{"compound": "Ra2Ta2O7 (010) surface", "space_group": "Cmcm", "method": "DFT (r2SCAN)", "surface formation energy [J m-2]": 0.33}
{"compound": "K2Cd2Si2O7", "space_group": "C2221", "method": "PBE0", "magnetic moment per atom [μ_B/atom]": 0.00}
{"compound": "Pd12Te (11-20) surface", "space_group": "R-3", "method": "DFT-PBEsol", "surface formation energy [J m-2]": 1.65}
{"compound": "eta-Ti3NiAl2N", "method": "DFT (r2SCAN)", "mean interband contribution to Im ε between 800 and 2500 nm": 41.6, "average C_abs/V of a small sphere in water (λ = 700–1350 nm) [μm² per μm³]": 5.0, "average C_abs/V of a small sphere in water (λ = 400–700 nm) [μm² per μm³]": 15.9}
{"compound": "MgPd", "space_group": "P4/mmm", "method": "DFT (r2SCAN)", "average volume per atom [Å3/atom]": 15.7, "experiment": "MgPd (Pm-3m): volume = 15.19 Å³/atom (diffraction)"}
{"compound": "Rb2SnO2", "space_group": "P212121", "method": "HSE06+D3", "remark": "with a line 90% as strong at 533 cm⁻¹", "wavenumber of the most intense infrared band calculated with HSE06 [cm⁻¹]": 507}
{"compound": "V3P", "space_group": "P42/n", "method": "DFT (r2SCAN)", "ρ_0λ [10⁻¹⁶ Ω m²]": 25.9, "ρλ figure of merit along the optimum axis [10⁻¹⁶ Ω m²]": 24.8, "ρ_0λ along the worst transport axis [10⁻¹⁶ Ω m²]": 28.4, "spin polarization of the current (negative for minority spin) [%]": 0.00}
{"compound": "Nd4InTe3 (001) surface", "space_group": "I4/mmm", "method": "DFT (r2SCAN)", "surface formation energy [J m-2]": 0.56}